Computed values

We ran PBEsol on the cesium sodium thallium chloride CsNa2TlCl4 in P2/m, monoclinic (remark: without LO-TO splitting) and found that its maximum zone-center phonon frequency (no LO-TO splitting) is 171 cm^-1.

In the lab, SiSe2 (bulk chain structure of edge-sharing tetrahedra, Ibam) shows a highest zone-centre phonon of 515 cm⁻¹ (Raman). We ran vdW-DF3-opt2 on SiSe2 in P-3m1 (remark: without LO-TO splitting) and found that its maximum zone-center phonon frequency (no LO-TO splitting) is 455 cm^-1.

When Ca4Se5Sr2Te in C2, monoclinic (+1.12% shear strain between [100] and [010]) is calculated with HSE06 (remark: without LO-TO splitting), the maximum zone-center phonon frequency (no LO-TO splitting) is 227 cm^-1.

When ordered Mg0.25Zn0.75S0.5Te0.5 in C2, monoclinic (+1.6% uniaxial strain along [100]) is calculated with r2SCAN (remark: without LO-TO splitting), the maximum zone-center phonon frequency (no LO-TO splitting) is 348 cm^-1.